Calculated properties

Task: estimate the GGA-PBEsol result for the (100) face of In2AlP2Sb [Imm2] (10.5 Å thick).
Answer: ionisation energy 4.91 eV

Q: What does PBE+D3(BJ) give for an isolated sheet of WSeS [C2/m] (1-layer)?
A: The ionisation energy is 5.31 eV.

Q: What does r²SCAN give for the (10-10) face of 2H-Si0.5Ge0.5 (13.6 Å thick hydrogen-passivated film)?
A: The ionisation energy is 4.44 eV.

Task: estimate the GGA-PBE result for the (11-20) face of ordered Cd0.25Hg0.25Zn0.5S [P3m1] (7.9 Å thick).
Answer: ionisation energy 5.97 eV

Task: estimate the GGA-PBE result for the (100) surface of Ga4AlSb5 [Imm2] (4.4 Å film).
Answer: ionisation energy 4.88 eV

Q: What does GGA-PBE give for the (11-20) face of LuF3 [P-3m1] (3.9 Å thick) (remark: doubtful)?
A: The ionisation energy is 8.95 eV.

Q: What does PBE+D3 give for the (110) face of CsCl-type RbBr (8.6 Å thick)?
A: The ionisation energy is 5.23 eV.

Q: What does GGA-PBE give for an isolated sheet of VPt2Se6 [C2/m] (2L) (remark: doubtful: the cells may differ in a second way, such as a distortion that only some of them made, so their differences needn't come from the stated change)?
A: The ionisation energy is 5.02 eV.

Task: estimate the GGA-PBEsol result for the (11-20) face of MnZnSe2 [P3m1] (4.0 Å thick).
Answer: ionisation energy 5.19 eV

Task: estimate the GGA-PBEsol result for the (101) surface of Na4SSe [P4/mmm] (11.5 Å film).
Answer: ionisation energy 4.02 eV

Task: estimate the rev-vdW-DF2 result for the (110) face of ordered Sn0.5Ge0.5 [F-43m] (8.8 Å thick hydrogen-passivated film).
Answer: ionisation energy 4.68 eV

Q: What does GGA-PBEsol give for the (010) face of α-V2O5 (5.8 Å thick)?
A: The ionisation energy is 6.69 eV.

Task: estimate the GGA-PBEsol result for the (110) face of HfSnS4 [Imma] (10.2 Å thick).
Answer: ionisation energy 6.23 eV

Q: What does PBEsol+U give for the (110) face of ordered Hf0.5Ti0.5O2 [I41md] (7.1 Å thick)?
A: The ionisation energy is 7.61 eV.

Experiment gives Sb2Se3 (orthorhombic, Pbnm setting, Pnma) an ionisation energy of 5.13 eV ((100) face, XPS valence band edge and secondary electron cut-off).
Q: What does r2SCAN+D3(BJ) give for an isolated sheet of Sb2Se3 [Pnma] (2L)?
A: The ionisation energy is 5.13 eV.

Q: What does GGA-PBEsol give for the (001) face of BaCeO3 [Pnma] (9.3 Å thick)?
A: The ionisation energy is 5.10 eV.

Task: estimate the HSE result for a sheet of GeSb2SeTe3 [R3m] (1 layer) (remark: doubtful).
Answer: ionisation energy 4.67 eV

Q: What does rSCAN give for the (111) surface of vacancy-ordered double perovskite Rb2SnBr6 [Fm-3m] (18.4 Å film)?
A: The ionisation energy is 6.67 eV.

Experiment gives the (110) surface of GaP (F-43m) an ionisation energy of 6.01 eV ((110) face).
Task: estimate the PBE+D3(BJ) result for the (110) face of 3C-GaP (7.8 Å thick).
Answer: ionisation energy 5.37 eV

Q: What does r²SCAN give for the (001) surface of rock-salt LiBr [Fm-3m] (16.5 Å film)?
A: The ionisation energy is 6.92 eV.

Q: What does PBE+D3 give for a sheet of In2Te5 [Cmc21] (2 layers)?
A: The ionisation energy is 4.95 eV.

In experiments on CdSe (wurtzite, P63mc), the ionisation energy is 6.5 eV.
Q: What does WC give for the (10-10) face of wurtzite CdSe (11.4 Å thick)?
A: The ionisation energy is 5.77 eV.

Q: What does HSE give for the (11-20) surface of α-GeTe [R3m] (10.4 Å film)?
A: The ionisation energy is 4.87 eV.

Q: What does PBE+D3(BJ) give for the (11-20) face of ordered Mg0.5Zn0.5O [R3m] (9.7 Å thick)?
A: The ionisation energy is 5.23 eV.